DFT results

- GaAsO3 (#163): r²SCAN+rVV10 density 4.90 g/cm³, energy above competing phases 28 meV/atom, cohesive energy 4.62 eV/atom
- YPt2Sn (#194): the RPA on formation and cohesion (on PBEsol's orbitals) (remark: from white Sn) formation energy by the RPA -1.08 eV per atom
- MnBe2P2 (#164): r²SCAN+rVV10 formation energy -0.40 eV per atom
- Li5Fe4O8 (P1): r2SCAN meta-GGA net magnetic moment 0.00 μB per atom
- Fe3CoP8 (#10): r2SCAN meta-GGA volume 12.7 Å³ per atom
- Rb9Ni8O17 (#44), compare: mixture: DFT-LDA volume in LDA 18.40 Å³ per atom, formation energy in LDA -1.302 eV per atom, largest moment on an atom in LDA 0.74 μB
- CaCl2 (Pbcn): r²SCAN+rVV10 density 2.26 g/cm³, energy above competing phases 8 meV/atom, cohesive energy 4.41 eV/atom [observed: CaCl2 (Pnnm): cohesive energy 290 kcal/mol (total bonding energy per mole of formula units); CaCl2 (hydrophilite, Pnnm): density 2.2 g/cm³ (X-ray)]
- Mn3Rh4Bi (#166): DFT (PBE) largest atomic moment 3.79 μB, magnetisation 1.31 T, size of the spin polarisation at Fermi level 49 %, lead of parallel spins over the best other order 8 meV per magnetic atom
- CsTaS3 (#62): HSE06 hybrid DFT theoretical least direct gap 1.95 eV
- Mn3FeO4F4 (#5): r²SCAN+U largest atomic moment 3.94 μB, magnetisation 0.63 T, lead of parallel spins over the best other order -43 meV per magnetic atom
- La3NbO7 (Cmcm): r2SCAN meta-GGA volume 15.0 Å³ per atom [observed: volume 15.01 Å³/atom (diffraction)]
- NaHS (P3112): r2SCAN meta-GGA shear modulus 6.4 GPa